Crystal	Space group	Theory	Remark	Result	experimental value
FeTe2O5Br	P2_1/c	DFT (LDA)	it relaxed far from the starting structure	Fe spin moment 3.41 μB	ordered moment = 4.02 μB (single crystal, for Fe, amplitude of incommensurate modulated moment, combined 1.8 K and 5 K data, neutron diffraction)
Fe7C3	Pnma	PBE+D3	-	Fe spin moment 1.81 μB	-
ferrosilite (ferrous metasilicate)	Pbca	r2SCANh	-	Fe spin moment 3.48 μB	-
fct iron platinum	-	r2SCAN0	-	Fe spin moment 3.59 μB; Pt spin moment 0.00 μB	ordered moment = 2.8 μB (for Fe, by neutron diffraction, on a bulk sample)
monoclinic Fe4Al13	-	rVV10	-	Fe spin moment 0.00 μB	-
perovskite dysprosium orthoferrite	-	DFT-PBEsol	4f moments left out	Fe spin moment 3.43 μB	-
elpasolite cesium sodium iron chloride	-	optB86b-vdW	-	Fe spin moment 3.84 μB	ordered moment = 3.4 μB (for Fe, 1.5 K, neutron powder diffraction)
FeO	Fm-3m	BEEF-vdW	-	Fe spin moment 3.40 μB	ordered moment = 4.03 μB (for Fe, for the composition Fe₀.₉₉O, at 8 K, by neutron diffraction, on a powder)
beta-FeB	Pnma	BLYP	-	Fe spin moment 1.25 μB	ordered moment = 1.1 μB (for Fe, 4 K, magnetisation)
Heusler Fe2VSn	-	DFT-PBEsol	-	Fe spin moment 1.24 μB; V spin moment 0.00 μB	-
ferric selenite (Fe2(SeO3)3)	P6_3/m	revTPSS	-	Fe spin moment 3.72 μB	-
C15 ZrFe2	Fd-3m	DFT (r2SCAN)	-	Fe spin moment 2.52 μB	ordered moment = 2.11 μB (for Fe, leaving out a diffuse negative magnetisation, at 4.2 K, by polarised neutron diffraction, on a single crystal)
L12 Fe3Pt	-	hybrid DFT (HSE06)	-	Fe spin moment 3.35 μB; Pt spin moment 0.28 μB	ordered moment = 2.7 μB (for Fe), ordered moment = 0.5 μB (Cu3Au type, for Pt, 4.2 K, atomically ordered)
kamiokite (Fe2Mo3O8)	-	hybrid DFT (HSE06)	-	Fe spin moment 3.46 μB; Mo spin moment 0.01 μB	ordered moment = 4.61 μB (hexagonal polar, for Fe, 1.7 K, neutron powder diffraction)
iron pyroborate (Fe2B2O5)	P-1	BEEF-vdW	-	Fe spin moment 3.33 μB	-
PbFeO(BO3)	Pnma	r2SCAN+D4	-	Fe spin moment 3.82 μB	-
Fe2GeO4	Fd-3m	r2SCANh	-	Fe spin moment 3.49 μB	ordered moment = 3 μB (for Fe, give or take 0.1, in a non-coplanar order with six propagation vectors, by neutron diffraction, on a single crystal)
Fe2BP3O12	P6_3/m	DFT-PBE	-	Fe spin moment 3.77 μB	-
orthorhombic CuFe2S3	-	r2SCAN+D3	D3 may have made this false	Fe spin moment 3.20 μB	ordered moment = 3.2 μB (orthorhombic cubanite, single crystal, for Fe, neutron diffraction)
gamma′-tetrairon nitride	Pm-3m	r2SCAN+rVV10	-	Fe spin moment 3.12 μB	ordered moment = 3 μB (for Fe, corner site)
Fe4O5	Cmcm	vdW-DF-cx	-	Fe spin moment 3.38 μB; O spin moment 0.16 μB	-
rubidium iron molybdate (RbFeMo2O8)	P-3m1	BEEF-vdW	-	Fe spin moment 3.84 μB	RbFeMo2O8 (P-3): ordered moment = 3.9 μB (for Fe)
brownmillerite-type dicalcium ferrite	-	BEEF-vdW	-	Fe spin moment 3.58 μB	ordered moment = 4.5 μB (for Fe, 4.2 K)
D03 triiron silicide	-	DFT (LDA)	-	Fe spin moment 2.32 μB	ordered moment = 1.2 μB (for Fe)